Computed values

We ran r²SCAN on Ag2AlFeS4 (I-4) and found that its largest spin moment on one atom is 3.655 μB. When Ag2 Al1 O4 Sc1 (P2/m) ((3,3) superlattice) is calculated with HISS, the volume is 12.3 Å³/atom. We ran HSE06 on hexagonal Gd₂O₃ and found that its largest spin moment on one atom is 6.844 μB. When scheelite-type ZrGeO₄ is calculated with r²SCAN, the onset of strong absorption (10 per μm) is 4.901 eV, the reflectance at 589 nm is 13.36 %, the refractive index at 589 nm is 2.152, the extinction coefficient at 589 nm is 0.000, the refractive index at 193 nm is 2.763 and the extinction coefficient at 193 nm is 0.715. When Ge1 Hf1 Ru1 (P-6m2) is calculated with r²SCAN+SOC, the density of states within about 0.4 eV of the Fermi level is 0.597 states/eV per atom. We ran LDA on a sheet of NiO2 (two layers, parallel, O over Ni) and found that its electron affinity is 7.16 eV. We ran rigid-ion Morse (force field) on rock-salt MgO and found that its shear modulus (Hill average) is 101.0 GPa, its Young's modulus (Hill average) is 252.5 GPa, its elastic constant C11 is 295.4 GPa, its elastic constant C12 is 105.1 GPa, its elastic constant C44 is 105.1 GPa and its Poisson's ratio (Hill average) is 0.250. Measurements on it find a shear modulus of 130.8 GPa (periclase, 298 K), a Young's modulus of 310 GPa (at room temperature, on a single crystal), a C11 of 297.08 GPa (single crystal, 298 K), a C12 of 93 GPa (cubic), a C44 of 154 GPa (rock-salt) and a Poisson's ratio of 0.182 (rock salt, 298 K, Hill average from single-crystal constants, ultrasonic pulse). We ran PET-OMat-S (machine-learned potential) on Ge1 Hf3 N1 (Cmcm) and found that its energy of formation is -1.13 eV/atom. We ran r²SCAN on Al1 Ga1 Ni3 Ta1 (Pmmm) ((2,2) superlattice) and found that its mean distance from Ga to its 8 nearest neighbours is 2.468 Å. When NbP2 (C2/m) is calculated with r²SCAN, the mean distance from P to its nearest neighbour is 2.398 Å. We ran r²SCAN-L on Lu1 Y1 (P-6m2) ((1,1) superlattice) and found that its density of states within about 0.4 eV of the Fermi level is 1.629 states/eV per atom. When Co1 Ni1 Si3 V1 (R3m) is calculated with HSE06, the calculated band gap is 0.72 eV.